Simulation summary

## ordered InGa<sub>0.5</sub>Al<sub>0.5</sub>O<sub>3</sub> (space group #1)
HSE06@PBE results
calculated widest gap near the Fermi level: 2.992 eV
calculated gap between filled and empty levels: 2.992 eV

## ordered W<sub>0.5</sub>Mo<sub>0.5</sub>O<sub>3</sub> (space group #99)
HSE06 hybrid DFT results
calculated widest gap near the Fermi level: 1.212 eV
calculated gap between filled and empty levels: 1.212 eV

## half-Heusler ScPdSb, neutral point defect V<sub>Sc</sub>, periodic cell with 24 atoms
r2SCAN meta-GGA results
calculated widest gap near the Fermi level: 0.446 eV
calculated gap between filled and empty levels: 0.000 eV
measured: undoped ScPdSb (F-43m): band gap 0.23 eV

## Bi<sub>4</sub>Sb<sub>2</sub>Te<sub>9</sub>, two-dimensional structure
DFT (PBEsol) results
calculated widest gap near the Fermi level: 0.748 eV
calculated gap between filled and empty levels: 0.748 eV

## TiSnS<sub>4</sub> (space group #164), neutral point defect V<sub>Sn</sub>, periodic cell with 24 atoms
PBE+D3(BJ) results
calculated widest gap near the Fermi level: 0.343 eV
calculated gap between filled and empty levels: 0.343 eV

## cinnabar-type mercury(II) telluride
r2SCANh results
calculated widest gap near the Fermi level: 1.457 eV
calculated gap between filled and empty levels: 1.457 eV
measured: HgTe (phase not stated): band gap 0.0 eV (zero-gap material)

## ordered Si<sub>0.5</sub>Ge<sub>2.5</sub>N<sub>4</sub> (space group #9)
PBE+D3(BJ) results
calculated widest gap near the Fermi level: 2.751 eV
calculated gap between filled and empty levels: 2.751 eV

## ordered Ge<sub>0.75</sub>Si<sub>0.25</sub> (space group #187)
SCAN results
calculated widest gap near the Fermi level: 0.316 eV
calculated gap between filled and empty levels: 0.316 eV

## ordered Cd<sub>0.75</sub>Hg<sub>0.25</sub>Te (space group #160), point defect Sb<sub>Te</sub> (site 4 of 4), 1 out of 16
r2SCAN+rVV10 results
calculated widest gap near the Fermi level: 0.396 eV
calculated gap between filled and empty levels: 0.000 eV
measured: Cd0.75Hg0.25Te (alloy, F-43m): optical gap 1.15 eV (film, electrodeposited as x = 0.72, annealed at 300 C with Hg loss, optical absorption)

## Ge3Si3N8 (space group Pm), C substituting for N (site 3 of 8), 1 in 16
HSE06 hybrid DFT results
calculated widest gap near the Fermi level: 2.775 eV
calculated gap between filled and empty levels: 2.183 eV
net spin moment of the cell: 1 μB
largest spin moment on one atom: 0.411 μB

## ordered Ga<sub>0.8</sub>Al<sub>0.2</sub>P<sub>0.8</sub>As<sub>0.2</sub> (space group #8), point defect Pb<sub>Ga</sub> (site 1 of 4), 1 out of 12
DFT (PBEsol) results
calculated widest gap near the Fermi level: 0.655 eV
calculated gap between filled and empty levels: 0.000 eV

## ordered BiSbSe<sub>0.5</sub>Te<sub>2.5</sub>, two-dimensional structure
DFT (PBEsol) results
calculated widest gap near the Fermi level: 0.657 eV
calculated gap between filled and empty levels: 0.657 eV

## Ga<sub>2</sub>S<sub>2</sub>Te (space group #109), neutral point defect V<sub>Te</sub>, periodic cell with 40 atoms
r2SCAN meta-GGA results
calculated widest gap near the Fermi level: 1.316 eV
calculated gap between filled and empty levels: 1.316 eV

## ordered Ga<sub>1.5</sub>Al<sub>0.5</sub>O<sub>3</sub> (space group #8), neutral point defect Al<sub>Ga</sub> (site 3 of 3), periodic cell with 30 atoms
HSE06@PBE results
calculated widest gap near the Fermi level: 4.593 eV
calculated gap between filled and empty levels: 4.593 eV
measured: Ga1.5Al0.5O3 (alloy, monoclinic beta, C2/m): band gap 5.15 eV (film, XPS energy loss onset)

## strontium dibromide (space group #62), neutral point defect V<sub>Br</sub> (3-fold site), periodic cell with 24 atoms
DFT (PBE) results
calculated widest gap near the Fermi level: 3.388 eV
calculated gap between filled and empty levels: 0.242 eV

## ordered In<sub>0.2</sub>Ga<sub>0.6</sub>Al<sub>0.2</sub>As (space group #44), point defect Si<sub>As</sub> (site 5 of 5), 20% Si doping
r2SCAN meta-GGA results
calculated widest gap near the Fermi level: 0.775 eV
calculated gap between filled and empty levels: 0.000 eV

## CdI2-type magnesium dibromide, at a (0001) biaxial strain of -0.5%
PBE+D3 results
calculated widest gap near the Fermi level: 4.454 eV
calculated gap between filled and empty levels: 4.454 eV
measured: unstrained MgBr2 (P-3m1): band gap 8.2 eV

## anatase-type zirconium(IV) oxide (space group #141), point defect Cl<sub>O</sub>, 1 out of 20
r2SCAN+rVV10 results
calculated widest gap near the Fermi level: 4.310 eV
calculated gap between filled and empty levels: 0.000 eV
measured: undoped ZrO2 (phase not stated): band gap 5.8 eV

## perovskite potassium trifluoromagnesate, point defect Na<sub>K</sub>, 1 out of 7
PBE0@PBE results
calculated widest gap near the Fermi level: 10.20 eV
calculated gap between filled and empty levels: 10.20 eV

## TiSi<sub>3</sub>O<sub>8</sub> (space group #71)
PW91 results
calculated widest gap near the Fermi level: 1.713 eV
calculated gap between filled and empty levels: 1.713 eV

## lanthanum yttriate (space group #155)
r2SCAN+rVV10 results
calculated widest gap near the Fermi level: 4.319 eV
calculated gap between filled and empty levels: 4.319 eV

## Sr<sub>2</sub>CaO<sub>3</sub> (space group #164), point defect F<sub>O</sub> (next to 3 Ca and 3 Sr), -2.4% biaxial strain in the (0001) plane (cubic {111}), 1 in 12 substituted
HSE06 hybrid DFT results
calculated widest gap near the Fermi level: 4.507 eV
calculated gap between filled and empty levels: 0.000 eV

## ordered Sn<sub>0.3</sub>Ge<sub>0.4</sub>Si<sub>0.3</sub> (space group #1)
r2SCAN0 results
calculated widest gap near the Fermi level: 1.517 eV
calculated gap between filled and empty levels: 1.517 eV

## anhydrous calcium sulfate (space group #31)
HSEsol results
calculated widest gap near the Fermi level: 7.732 eV
calculated gap between filled and empty levels: 7.732 eV